Tl5Au11NiGeAs4P8 (Pm) by LDA → V/N 20.4 A^3/atom
Ag5Mg3 (P2/m) by r2SCAN → V/N 17.8 A^3/atom
Na6B2O7 (Pc) by HSE06 → V/N 12.2 A^3/atom
Rh6AlAg24GdF48 (P1) by r2SCAN → V/N 13.9 A^3/atom
LaGdAl2O6 (R32) by r2SCAN → V/N 10.6 A^3/atom
Ni2ThY2 (C2/m) by r2SCAN → V/N 22.8 A^3/atom
Hf5Si3N (P6_3/mcm) by PBEsol → V/N 15.9 A^3/atom
Y2Ge2Te5 (P-3m1) by r2SCAN+D4 → V/N 31.2 A^3/atom
Ga2Pt3GeSi3 (Imm2) by r2SCAN → V/N 16.7 A^3/atom
IrCoP4 (P2_1) by r2SCAN → V/N 14.2 A^3/atom
ZnPt (F-43m) by r2SCAN+rVV10 → V/N 21.5 A^3/atom; vs experiment: ZnPt (P4/mmm): volume = 14.40 Å³/atom (diffraction)
Mo3HfScC5 (P6_3mc) by r2SCAN → V/N 10.9 A^3/atom
Ag5Ba (P6/mmm) by r2SCAN → V/N 22.7 A^3/atom; vs experiment: volume = 21.94 Å³/atom (diffraction)
LuPtP (P-6m2) by r2SCAN → V/N 18.2 A^3/atom
Ge2MoN4 (P-6m2) by r2SCANh → V/N 11.5 A^3/atom
SnNiFe (F-43m) by r2SCAN → V/N 16.5 A^3/atom
La3Ba5Sb6 (P1) by r2SCAN+rVV10 → V/N 37.3 A^3/atom
MnVTi6C8 (P2/m) by r2SCAN → V/N 9.8 A^3/atom
Ir3Au5Te6 (Cmcm) by r2SCAN → V/N 23.6 A^3/atom
TlAu6Pd (I4/mmm) by r2SCAN → V/N 18.0 A^3/atom
ScMnN (P4/nmm) by r2SCAN → V/N 12.4 A^3/atom
Ti2Ge3As (Amm2) by r2SCAN → V/N 16.4 A^3/atom
BiIn3S6 (C2/m) by r2SCAN+rVV10 → V/N 23.9 A^3/atom
Zr16CuCN14 (P3m1), without spin polarization by r2SCAN → V/N 12.5 A^3/atom